DFT results

HSE06 run on InAl₃STe₅ [Cm], at a pressure of 1.5 GPa finished: calculated minimum vertical band gap = 1.177 eV, harmonic mean of the directional hole effective masses = 0.437 m_e
HISS run on Ga₄Al₄Se₇S [P3m1], biaxial ε_∥ = +1.5%, (0001) plane finished: calculated minimum vertical band gap = 1.997 eV
HSE06 run on BaMoS₄ [I4₁/a], +2.4% biaxial (001) strain at constant perpendicular cell length finished: calculated minimum vertical band gap = 2.061 eV, total energy per atom referenced to zero strain = 6.177 meV/atom, mean in-plane stress (negative in compression) = 1.463 GPa
TPSSh run on Mg₂GaBiO₆ [R3] finished: calculated minimum vertical band gap = 2.319 eV
HSE06 run on Zn₂Si₂PSb₂As [C2], biaxial ε_∥ = +1.5%, (001) plane finished: calculated minimum vertical band gap = 0.989 eV, total energy per atom referenced to zero strain = 4.081 meV/atom, mean in-plane stress (negative in compression) = 1.897 GPa
N12-SX run on Mg3STe2 [Imm2] finished: calculated minimum vertical band gap = 3.188 eV
r2SCAN+D3(BJ) run on SrPbCl₆ [R3̄m], fixed SrPtCl₆ cell finished: calculated minimum vertical band gap = 1.333 eV
PBEsol run on BaCdSeTe [R3m] finished: calculated minimum vertical band gap = 1.076 eV
HSE06+D3(BJ) run on LaCdGeI [R-3m], on the lattice of LaZnGeI finished: calculated minimum vertical band gap = 1.188 eV
LDA run on CaIrO3-type MgGeO₃, +1% biaxial (001) strain at constant perpendicular cell length finished: calculated minimum vertical band gap = 2.695 eV; vs experiment: unstrained MgGeO3 (Pbca): optical gap 5.68 eV (polycrystal, 295 K, diffuse reflectance)
evGW0@r2SCAN run on LiIn₅S₄Se₄ [P4̄2m], +2% uniaxial strain parallel to [110] finished: calculated minimum vertical band gap = 2.309 eV
PBEsol run on RbF [R3m] finished: calculated minimum vertical band gap = 5.559 eV; vs experiment: RbF (NaCl structure, Fm-3m): band gap 10.3 eV
PBE0 run on Pb3SnSe4 [C2/m] finished: calculated minimum vertical band gap = 0.970 eV
HSE06 run on Zn₃Se₂Te [P31m] finished: calculated minimum vertical band gap = 1.935 eV
HISS+SOC run on Cd₃Mg₂Se₄Te [R3m] finished: calculated minimum vertical band gap = 1.157 eV, harmonic mean of the directional hole effective masses = 0.318 m_e
r2SCAN0 run on CS2 [P42/mnm], at 1.5 GPa finished: calculated minimum vertical band gap = 4.275 eV
SOGGA run on Ga₂Se₂Te [I4₁md], +1.5% biaxial (001) strain at constant perpendicular cell length finished: calculated minimum vertical band gap = 1.745 eV
evGW0@r2SCAN run on Cd3HgTe4 [Fmm2], +0.75% uniaxial strain along [110] finished: calculated minimum vertical band gap = 1.081 eV; vs experiment: Cd0.75Hg0.25Te (alloy, F-43m): optical gap 1.03 eV (film, electrodeposited, annealed at 300 C, optical absorption)
rVV10 run on C₇H₁₁NO₄ [P2₁], at a pressure of 2 GPa finished: calculated minimum vertical band gap = 4.386 eV
r2SCAN+D3(BJ) run on Hf₂TiS₄Se₂ [P3m1] finished: calculated minimum vertical band gap = 0.279 eV
HSE06 run on Sc₂GeO₅ [C2/c], +1% uniaxial strain parallel to [010] finished: calculated minimum vertical band gap = 6.142 eV
HSE06+D3 run on CO2-III [Cmce], at 2 GPa finished: calculated minimum vertical band gap = 9.145 eV
HSE06 run on Ba3SrZn3Br14 [P31m] finished: calculated minimum vertical band gap = 4.173 eV
LDA run on TlInBiH [P3m1] (remark: doubtful: the gap is so narrow that the bands may be crossed or inverted) finished: calculated minimum vertical band gap = 0.731 eV
GW (G₀W₀@HSE06) run on Ge₂Sb₂Se₅ [Cm], +1% uniaxial strain parallel to [100] finished: calculated minimum vertical band gap = 0.293 eV
PBEsol run on Ca₅MgTe₅S [Cm] finished: calculated minimum vertical band gap = 1.979 eV
rVV10 run on C₃H₅N₉ [P1̄], biaxial ε_∥ = +3%, (001) plane finished: calculated minimum vertical band gap = 3.239 eV
HSE06 run on Cu₄ZrSnO₆ [Cm] finished: calculated minimum vertical band gap = 1.225 eV
HSE06 run on Li₂SrSnSe₄ [I4̄2m] finished: calculated minimum vertical band gap = 2.647 eV
PBE0 run on Li₇BiO₆ [R3], fixed Li₇NbO₆ cell finished: calculated minimum vertical band gap = 4.957 eV
HSE03 run on Pt₄Cu₂Se₃S₃ [P3m1], fixed Pt₄Ag₂Se₃S₃ cell (remark: doubtful) finished: calculated minimum vertical band gap = 0.719 eV
evGW@r2SCAN run on GaSbO₄ [C2/m], +1.5% [010]/[001] shear strain finished: calculated minimum vertical band gap = 4.575 eV